Computed values

formula  symmetry  case  method  remark  top optical phonon [cm⁻¹]  experiment
Ba<sub>2</sub>CaF<sub>6</sub>  #71  at the lattice parameters of Ba<sub>2</sub>PbF<sub>6</sub>  r2SCAN  without LO-TO splitting  303  -
Ti<sub>2</sub>ZrNi<sub>4</sub>Sb<sub>4</sub>  #121  sheared by +3% between the [100] and [001] axes  PBEsol  without LO-TO splitting  280  -
GaTeS  #63  at p = 4.5 GPa  HSE06  without LO-TO splitting  305  -
WPt2  Immm  +1% biaxial strain in the (001) plane  EAM (force field)  without LO-TO splitting  137  -
Sn<sub>2</sub>GeSSe<sub>5</sub>  #156  -  LDA  without LO-TO splitting  311  -
W2GaP  P4mm  on the lattice of W2SiP  HSEsol  without LO-TO splitting  347  -
In<sub>3</sub>GaSe<sub>2</sub>S<sub>2</sub>  #160  -  LDA  without LO-TO splitting  295  -
LaRhH6  R-3m  -  r2SCAN  without LO-TO splitting  2012  -
CaMg<sub>2</sub>Ga<sub>2</sub>N<sub>4</sub>  #8  at the lattice parameters of CaMg<sub>2</sub>Al<sub>2</sub>N<sub>4</sub>  r2SCAN  without LO-TO splitting  795  -
Na2LiTaS4  P-42m  -  r2SCAN  without LO-TO splitting  444  -
Mo4Pt3Rh  Cmm2  -  PBEsol  without LO-TO splitting  240  -
Rb<sub>2</sub>InBiCl<sub>6</sub>  #146  -  PBEsol  without LO-TO splitting  237  -
V<sub>2</sub>Mo  #69  -  PBEsol  without LO-TO splitting  266  -
InSbSeTe2  C2/m  -  rVV10  without LO-TO splitting  166  -
Pt<sub>2</sub>SSe  #115  [110] axis strained uniaxially by -1%  HSE06  without LO-TO splitting  438  -
CoCu<sub>8</sub>  #139  -  MACE-MPA-0 (machine-learned potential)  without LO-TO splitting  209  -
Rb<sub>3</sub>AuBr<sub>2</sub>  #139  -  PET-OMat-S (machine-learned potential)  without LO-TO splitting  76  -
γ'-MoC  #194  -  PET-OMat-S (machine-learned potential)  without LO-TO splitting  708  -
CsCuTe  P63/mmc  -  r2SCAN  without LO-TO splitting  171  -
Al<sub>5</sub>P<sub>2</sub>AsSb<sub>2</sub>  #160  -  r2SCAN  without LO-TO splitting  446  -
NbAl<sub>3</sub>  #123  -  PBEsol  without LO-TO splitting  302  -
Cl  #69  at p = 2 GPa  rVV10  without LO-TO splitting  456  Cl (Cmce) at ambient pressure: highest zone-centre phonon = 539 cm⁻¹ (Raman spectroscopy)
NbAg2  P6/mmm  at 12 GPa  PBEsol  without LO-TO splitting  231  -
CsTaN<sub>2</sub>  #122  -  r2SCAN  without LO-TO splitting  1101  -
InGa<sub>4</sub>P<sub>5</sub>  #44  -  r2SCAN  without LO-TO splitting  383  -
CdZnO<sub>2</sub>  #194  -  r2SCAN  without LO-TO splitting  853  -
HgSiS  #31  -  PBEsol  without LO-TO splitting  370  -
TaMo<sub>4</sub>  #87  (001) in-plane biaxial strain of +1.2%  CHGNet 0.3.0 (machine-learned potential)  without LO-TO splitting  142  -
Sb<sub>2</sub>Se<sub>2</sub>Te  #160  -  rVV10  without LO-TO splitting  178  -
rock-salt MgO  -  -  LDA  without LO-TO splitting  411  highest zone-centre phonon = 396 cm⁻¹ (rocksalt, single crystal, 300 K, infrared spectroscopic ellipsometry)
HfSn<sub>2</sub>O<sub>6</sub>  #162  -  LC-ωPBE  without LO-TO splitting  759  -
HgZn<sub>3</sub>Se<sub>2</sub>Te<sub>2</sub>  #156  [11-20] axis strained uniaxially by -1.5%  PBEsol  without LO-TO splitting  215  -